NaTe (space group No. 194)
functional: DFT-r2SCAN
density of states within about 0.4 eV of the Fermi level: 0.412 states/eV per atom

AlCd2AuSe4 (space group No. 121), lattice fixed to that of AgCd2AlSe4
functional: r²SCAN+D3(BJ)
calculated band gap: 0.70 eV

NiFe2Mn (space group No. 123), pressurized to 2.5 GPa
functional: LDA+SOC
calculated band gap: 0.00 eV

Ga5PBi2Sb2 (space group No. 160)
functional: DFT-r2SCAN
volume: 28.3 Å³/atom

kesterite-type ZnCu2GeS4, under biaxial strain of +1.5% in the (110) plane
functional: rev-vdW-DF2
volume: 19.4 Å³/atom

LaAuZnGa2 (space group I-4m2)
functional: HSEsol
volume: 19.7 Å³/atom

In3Sc4N7 (space group No. 160), -3% [0001] uniaxial strain
functional: DFT-r2SCAN
calculated smallest direct gap: 1.876 eV

GeS2 (space group No. 152), under biaxial strain of +1.5% in the (0001) plane
functional: CHGNet 0.3.0 (machine-learned potential)
volume: 23.8 Å³/atom
experimental value: unstrained GeS2 (I-42d): volume 22.88 Å³/atom (diffraction)

WZn2CaAs4 (space group No. 121)
functional: HISS
remark: doubtful
calculated band gap: 0.22 eV

ordered Cs0.2Rb0.8I0.2Cl0.8 (space group No. 44)
functional: DFT-HSE06
calculated band gap: 5.04 eV

GaPt2La (space group No. 166)
functional: BLYP+SOC
calculated band gap: 0.00 eV

Mn2OSe (space group I-42d), on the lattice of Zn2OSe
functional: DFT (LDA)
calculated band gap: 0.00 eV